InAl4As5 in P2_1
functional: DFT-HSE06
calculated band gap: 2.24 eV

Ta3V10S24 in Cm
functional: DFT-HSE06
calculated band gap: 0.67 eV

ScHf2N2 in Immm
functional: DFT-r2SCAN
calculated band gap: 0.00 eV

CdS in P4/nmm
functional: r2SCAN+rVV10
calculated band gap: 1.41 eV
observed: CdS (phase not stated): band gap = 2.42 eV (direct, bulk)

Er2MnN3 in Immm
functional: DFT-HSE06
remark: 4f levels left out
calculated band gap: 1.05 eV

Ga3AlN4 in Pm
functional: DFT-HSE06
calculated band gap: 3.72 eV
observed: Ga3AlN4 (alloy, P63mc): band gap = 3.95 eV (film, 106 nm, 300 K, spectroscopic ellipsometry)

SnGe2Se6 in I-42d
functional: DFT-HSE06
calculated band gap: 2.53 eV

ThMgPN in P4/nmm
functional: DFT-r2SCAN
calculated band gap: 1.61 eV

Hf2NiSb2 in I-42d
functional: DFT-HSE06
calculated band gap: 0.00 eV

Ac4PoTe5 in Pmc2_1, start: r²SCAN
functional: GW (G₀W₀@r2SCAN)
calculated band gap: 1.21 eV

InS in I4/mcm
functional: DFT-HSE06
calculated band gap: 0.57 eV
observed: InS (Pnnm): band gap = 1.9 eV (single crystal, 300 K, optical measurements)

Se5S in C2
functional: DFT-HSE06
calculated band gap: 1.69 eV

Pt3CuAg2 in P-3m1
functional: DFT-r2SCAN
calculated band gap: 0.00 eV

WO3 in Amm2
functional: DD-r2SCANH with spin-orbit coupling
calculated band gap: 3.32 eV
observed: WO3 (P21/c): band gap = 2.76 eV

La2Pd2S5 in P4_2/m
functional: DFT-HSE06
calculated band gap: 1.81 eV

La3O4Cl in P4/mmm
functional: DFT-HSE06
calculated band gap: 3.92 eV

Mn3In2Cl8 in C2/m
functional: DFT-HSE06
calculated band gap: 4.11 eV

Ta2Co2GaAs in I-42d
functional: DD-r2SCANH with spin-orbit coupling
calculated band gap: 1.32 eV

TlBi15O8F32 in P1
functional: DFT-HSE06
calculated band gap: 3.99 eV

Sr3P2O in R-3c
functional: DFT-HSE06
calculated band gap: 2.02 eV

HgIn2GaSnP5 in C2
functional: r2SCAN+rVV10
calculated band gap: 0.83 eV

SrCa3O4 in Cmmm
functional: DFT-HSE06
calculated band gap: 5.06 eV

RbBa2Ni5Ge5 in P4/nmm
functional: DFT-HSE06
calculated band gap: 0.00 eV

Au3TaSe4 in P-43m
functional: HSE06 with spin-orbit coupling
calculated band gap: 1.28 eV

Sr3EuSn12O16 in P-6
functional: DFT-HSE06
calculated band gap: 1.77 eV

CuMg2InW4O16 in P2/c
functional: DFT-HSE06
calculated band gap: 2.23 eV

TlAlO2(OH)2 in Pc
functional: DFT-HSE06
calculated band gap: 2.99 eV

BiNb7Mo4O32 in P1
functional: DFT-HSE06
calculated band gap: 2.64 eV

Cu15Sn16Br in R-3m
functional: r2SCAN+rVV10
calculated band gap: 0.00 eV

Ag5Au2In5(SO4)12 in P2/m
functional: DFT-HSE06
calculated band gap: 2.06 eV

Zr5Cd2B8 in P-3m1
functional: DFT-r2SCAN
calculated band gap: 0.00 eV

LuGaAs2 in P3m1
functional: DFT-HSE06
calculated band gap: 0.64 eV